## Y8Si3Te3Se (R-3m, rhombohedral), V_Te^0, 30-site supercell
HSE06 results
electronic DOS in a window of about ±0.4 eV centered on the Fermi energy: 0.372 states/eV per atom

## IrCo14Pt (P4/mmm, tetragonal), V_Co^0 (site 1 of 5), 32-site supercell
PBEsol results
electronic DOS in a window of about ±0.4 eV centered on the Fermi energy: 1.255 states/eV per atom
spin polarization P close to the Fermi level: -47.96 %
total magnetic moment per cell: 46.03 μ_B
largest local spin magnetic moment μ_spin: 1.747 μ_B

## L12 PdCu3 (Pm-3m, cubic), Fe_Cu, 1 out of 24
r²SCAN results
electronic DOS in a window of about ±0.4 eV centered on the Fermi energy: 0.347 states/eV per atom
spin polarization P close to the Fermi level: -14.46 %
total magnetic moment per cell: 4.101 μ_B
largest local spin magnetic moment μ_spin: 3.449 μ_B

## Y3Ru2In (P4/mmm), Pb substituting for In, 1 in 4
OFR2 results
electronic DOS in a window of about ±0.4 eV centered on the Fermi energy: 0.525 states/eV per atom

## Sc4Ir3Ni (I4/mmm, tetragonal), Fe_Ir (site 1 of 2), 1 out of 12
r2SCAN+rVV10 results
electronic DOS in a window of about ±0.4 eV centered on the Fermi energy: 0.403 states/eV per atom

## PtPd6Cu (P4/mmm, tetragonal)
HSE06 results
electronic DOS in a window of about ±0.4 eV centered on the Fermi energy: 1.046 states/eV per atom

## TiV3 (Fm-3m, cubic)
AM05 results
electronic DOS in a window of about ±0.4 eV centered on the Fermi energy: 1.820 states/eV per atom

## Mg3Sc9O2 (P-3m1), Cd substituting for Mg (site 2 of 2), 1 in 6
BEEF-vdW results
electronic DOS in a window of about ±0.4 eV centered on the Fermi energy: 0.982 states/eV per atom

## YZrZn (Cmcm, orthorhombic), V_Zn^0, 36-site supercell
r²SCAN results
electronic DOS in a window of about ±0.4 eV centered on the Fermi energy: 0.829 states/eV per atom

## La2Pd5Zn2 (P4/mmm)
HSEsol results
electronic DOS in a window of about ±0.4 eV centered on the Fermi energy: 0.379 states/eV per atom

## Hf5Ga2Sb (Fmmm, orthorhombic), Hf_i^0, 32-site supercell
PBEsol results
electronic DOS in a window of about ±0.4 eV centered on the Fermi energy: 0.819 states/eV per atom

## ordered Sn0.4Si0.6 (Cm, monoclinic), As_Sn (site 1 of 4), 1 out of 12
PBEsol results
electronic DOS in a window of about ±0.4 eV centered on the Fermi energy: 0.205 states/eV per atom

## Zr3PtPd2Al3 (P31m, trigonal), Au_Pd, 1 out of 6
SG4 results
electronic DOS in a window of about ±0.4 eV centered on the Fermi energy: 0.645 states/eV per atom

## Sc7Te (Cmcm, orthorhombic), P_Te, 1 out of 4
r²SCAN results
electronic DOS in a window of about ±0.4 eV centered on the Fermi energy: 1.221 states/eV per atom

## Zr3TaN2 (Cmcm, orthorhombic), V_N^0 (next to 1 Ta and 5 Zr), 24-site supercell
vdW-DF3-opt2 results
electronic DOS in a window of about ±0.4 eV centered on the Fermi energy: 0.549 states/eV per atom

## ordered Mg1.5Zn0.5Au (P4/mmm, tetragonal), Pt_Au, 1 out of 16
optB88-vdW results
electronic DOS in a window of about ±0.4 eV centered on the Fermi energy: 0.267 states/eV per atom

## MgYAl4 (P-3m1, trigonal)
r2SCAN+SOC results
electronic DOS in a window of about ±0.4 eV centered on the Fermi energy: 0.424 states/eV per atom

## B2 cobalt aluminide (Pm-3m, cubic)
LDA results
electronic DOS in a window of about ±0.4 eV centered on the Fermi energy: 0.500 states/eV per atom

## Sc5ZrAu4 (P4/mmm, tetragonal), Ag_Au (site 2 of 2), 1 out of 16
r2SCAN+D3(BJ) results
electronic DOS in a window of about ±0.4 eV centered on the Fermi energy: 0.831 states/eV per atom

## Sc8AsP5S2 (Immm, orthorhombic)
HSE06 results
electronic DOS in a window of about ±0.4 eV centered on the Fermi energy: 0.200 states/eV per atom

## CaTi2O4 (Cmcm), Ag substituting for Ca, 1 in 6
r2SCAN+SOC results
electronic DOS in a window of about ±0.4 eV centered on the Fermi energy: 0.400 states/eV per atom

## Hf2ZrAgN (P4/mmm, tetragonal), Hf_Zr^0, 30-site supercell
r²SCAN results
electronic DOS in a window of about ±0.4 eV centered on the Fermi energy: 0.480 states/eV per atom

## D03 Fe3Ga
r2SCAN+rVV10 results
electronic DOS in a window of about ±0.4 eV centered on the Fermi energy: 0.744 states/eV per atom
spin polarization P close to the Fermi level: -55.42 %
largest local spin magnetic moment μ_spin: 2.703 μ_B
lab value: ordered moment 2.5 μB (for Fe)

## NdBi2O4I (P4/mmm, tetragonal)
r²SCAN results
electronic DOS in a window of about ±0.4 eV centered on the Fermi energy: 0.025 states/eV per atom
spin polarization P close to the Fermi level: 92.42 %
largest local spin magnetic moment μ_spin: 2.639 μ_B

## Sc6MnAs2 (P-62m, hexagonal), H_i^0, 27-site supercell
r²SCAN results
electronic DOS in a window of about ±0.4 eV centered on the Fermi energy: 0.803 states/eV per atom

## L12 TiPt3 (Pm-3m), Ta substituting for Ti, 1 in 8
r²SCAN results
electronic DOS in a window of about ±0.4 eV centered on the Fermi energy: 0.822 states/eV per atom

## Ti2GeN (P6_3/mmc, hexagonal), Bi_Ti, 25% Bi-doped
WC results
electronic DOS in a window of about ±0.4 eV centered on the Fermi energy: 0.501 states/eV per atom

## cubic tantalum carbide, Ge_C, 1 out of 27
optPBE-vdW results
electronic DOS in a window of about ±0.4 eV centered on the Fermi energy: 0.330 states/eV per atom

## Ru7Ge2Si5 (P4/mmm, tetragonal), Al_Si (site 2 of 3), 20% Al-doped
HSE06 results
electronic DOS in a window of about ±0.4 eV centered on the Fermi energy: 0.158 states/eV per atom

## uranium arsenide (UAs) (Pm-3m, cubic)
PBEsol results
electronic DOS in a window of about ±0.4 eV centered on the Fermi energy: 2.208 states/eV per atom
spin polarization P close to the Fermi level: 76.92 %
largest local spin magnetic moment μ_spin: 2.196 μ_B
lab value: UAs (NaCl type, Fm-3m): ordered moment 1.92 μB (for U, type I phase, just above the 63 K moment-jump transition, neutron diffraction)

## Zr5CSb3 (P6_3/mcm, hexagonal), O_i^0, 36-site supercell
LDA results
electronic DOS in a window of about ±0.4 eV centered on the Fermi energy: 0.515 states/eV per atom

## YCu3Ga2 (P6/mmm, hexagonal), Sn_Ga, 1 out of 12
PBEsol results
electronic DOS in a window of about ±0.4 eV centered on the Fermi energy: 0.464 states/eV per atom